When the (100) surface plane of BaZnOS [Cmcm] (9.8 Å slab) is calculated with PBEsol, the mean nearest-neighbor separation is 2.214 angstrom, the height difference between the highest and lowest nuclei in the film is 8.319 angstrom and the closest atom–atom distance is 1.848 angstrom.

We ran PBEsol0 on neutral antisite Mg on the Mn sublattice (MgMn) in Mg₃MnO₄ [C2/m] (32-atom host supercell) and found that its theoretical largest Eg near the Fermi energy is 4.508 eV, its theoretical HOMO-LUMO energy gap ΔEHL is 4.508 eV, its net spin magnetic moment per cell is 5 Bohr magnetons and its largest single-site spin moment (m_max) is 4.199 Bohr magnetons.

We ran LDA on the (11-20) surface plane of InGaZnO₄ [R3m] (8.2 Å slab) and found that its surface energy is 1.3 J m-2.

In experiments on MnWO4 (P2/c), the ordered moment is 4.6 μB (for Mn, at a low temperature, by neutron powder diffraction, on a polycrystal). When MnWO4 [P2/c] is calculated with PBEsol, the largest single-site spin moment (m_max) is 4.308 Bohr magnetons.